Calculated properties

Mn3Cu2O8 [C2/m, monoclinic] was studied in r2SCAN meta-GGA, where its formation energy per atom equals -1.61 eV/atom.

Within HSE06 hybrid DFT, Ru5FeCa24O36 [P-3, trigonal] is found to have a calculated band gap of 0.00 eV.

SnTi2O6 [P4_2/mnm, tetragonal] was studied in r2SCAN meta-GGA, where its formation energy per atom equals -2.80 eV/atom.

Within r2SCAN meta-GGA, Sc4Pd2In5 [Pbam] is found to have a magnetization M of 0.00 μB per atom.

Ga7ScN8 [Cm, monoclinic] was studied in the RPA on formation and cohesion (on r²SCAN's orbitals), where its ACFDT-RPA formation energy equals -0.74 eV/atom and its RPA cohesive energy equals 4.56 eV/atom.

Within r²SCAN+rVV10, RuPrBa2O6 [C2/m, monoclinic] is found to have a V/N of 15.4 Å³/atom.

3R-NbS2 [R3m, rhombohedral] was studied in rev-vdW-DF2, where its interlayer sliding barrier equals 1.41 meV/Å² and its barrier height for layer gliding (at the higher-barrier gap where there are two) equals 1.41 meV/Å².

Al7Zn5 [Pmm2, orthorhombic] was studied in r2SCAN meta-GGA, where its formation energy per atom equals 0.04 eV/atom.

Within DFT-LDA, CaF2-type NiSi2 is found to have a V/N of 12.8 Å³/atom. Experimentally, it has a volume of 13.17 Å³/atom (diffraction).

CdAg2GeTeSe3 [P1, triclinic] (carriers: holes) was studied in HSE06 hybrid DFT, where its hole mass m_h along the lowest-mass direction with the HSE06 hybrid functional equals 0.38 mₑ, its HSE06 hole effective mass along the heaviest direction equals 1.06 mₑ, its assured valence-band density of states effective mass at the HSE06 level equals 0.52 mₑ, its hole Fermi surface complexity factor (HSE06) equals 0.9, its assured HSE06 complexity factor for holes equals 0.9 and its smallest HSE06 direct gap between the top two valence bands near the band edge equals 0.10 eV.

The (101) surface of Tb2Ir2Ge [C2/c] was studied in r2SCAN meta-GGA, where its surface energy σ equals 1.33 J m-2.

Within r2SCAN meta-GGA, NbSe4 [P4/mcc, tetragonal] is found to have a rigidity modulus of 40 GPa and an elastic modulus of 97 GPa.

Within HSE06, as a correction to r²SCAN+rVV10, the (001) surface of KMgSb [P4/nmm] is found to have a HSE06 ionization potential of 2.53 eV and a depth of the HSE06 conduction band minimum below the vacuum level of 0.63 eV.

Ti2TcIr [Fm-3m] was studied in r²SCAN+rVV10, where its rigidity modulus equals 129 GPa and its elastic modulus equals 329 GPa.

Within r2SCAN meta-GGA, DyMn2SiC [Cmcm] (remark: 4f moments left out) is found to have a magnetization M of 0.00 μB per atom.

Zn4B6O12Se [I-43m, cubic] was studied in r²SCAN+rVV10, where its rigidity modulus equals 88 GPa and its elastic modulus equals 230 GPa.

TbTlTe4 [P4/nbm, tetragonal] was studied in r2SCAN meta-GGA (remark: 4f moments left out), where its magnetization M equals 0.00 μB per atom.

Within the study of a defect in HSE06 (with r²SCAN's lattice and size correction), Cl in an interstitial position (Cl_i) in CdAg4Ge2S7 [Cc, monoclinic] is found to have a HSE06 donor charge transition level below the conduction band minimum of 0.83 eV, a HSE06 defect acceptor level above the VBM of 1.07 eV and a distance of the deepest charge transition level from the closer band edge, calculated with HSE06 of 0.83 eV.

Within r2SCAN meta-GGA, Hf2MoHg [P4/mmm] is found to have a V/N of 19.6 Å³/atom.

Within r2SCAN meta-GGA, Ni2KSi [Pmmn, orthorhombic] is found to have a formation energy per atom of -0.18 eV/atom.

BiRb3Br6 [Pnma, orthorhombic] was studied in HSE06 hybrid DFT, where its calculated direct band gap equals 4.02 eV and its calculated E_g^SOC equals 3.07 eV.

CdAg4Mg8 [I4/mmm, tetragonal] was studied in r2SCAN meta-GGA, where its bulk modulus B_0 equals 55 GPa.

Within r2SCAN meta-GGA, WInO4 [P-3m1, trigonal] is found to have a rigidity modulus of 17 GPa and an elastic modulus of 45 GPa.

Co4Mn3Si [R-3m, rhombohedral] was studied in r2SCAN meta-GGA, where its density ρ equals 7.96 g cm⁻³, its energy relative to competing phases equals 36 meV per atom, its cohesion energy equals 4.46 eV/atom and its electronic DOS g(E_F) equals 0.54 per eV per atom.